Calculated properties

MACE-MPA-0 (machine-learned potential) predicts that ZrSi₂N₄ in P2₁/m has a formation energy from the elements of -1.09 eV atom⁻¹.
HSE06@PBE gives ordered ZnS₀.₅Se₀.₅ in Cm a calculated electronic band gap of 2.78 eV.
PBE+D3(BJ) gives a two-dimensional crystal of ordered Si₀.₅Ge₀.₅SSe (remark: doubtful) a work function Φ of 5.52 eV.
RPBE+D3 predicts that ordered HgS₀.₅Se₀.₅ in P4̄m2 (keeping the Cd₂SSe lattice) has a calculated electronic band gap of 0.00 eV.
In experiments on Ga0.75Al0.25N (alloy, amorphous), the optical gap is 4.1 eV (film, from transmission cutoff near 300 nm, UV-visible transmission). GW (G0W0@PBE) gives ordered Ga₀.₇₅Al₀.₂₅N in P3m1 (uniaxial ε_[0001] = +2%, ε⊥ = 0) a calculated electronic band gap of 3.09 eV.
PBEsol predicts that PtNiSi2 in Pmc21 has a mean density of states in a window of roughly ±0.4 eV centred on EF of 0.264 states/eV per atom.
PBEsol predicts that Pb2HfSnO6 in I4mm (at 4 GPa) has a volume change of -2.458 %.
mBJ gives YScAlN₃ in P3m1 (biaxial ε∥ = -0.8%, (101̄0) plane) a calculated min. direct gap of 2.328 eV.
In experiments on YPtSb (F-43m), the band gap is 0.16 eV (high-temperature resistivity). HSE06 gives YPtSb in F-43m a calculated electronic band gap of 0.90 eV.
PBE+U gives CdCrNiO4 in Cmcm a formation energy from the elements of -1.49 eV atom⁻¹.
MACE-MPA-0 (machine-learned potential) predicts that CrWB₂ in Amm2 has a formation energy from the elements of -0.46 eV atom⁻¹.
PBE+D3(BJ) predicts that SnPtSe₄ in C2/m has an atomic volume of 22.9 Å³ per atom.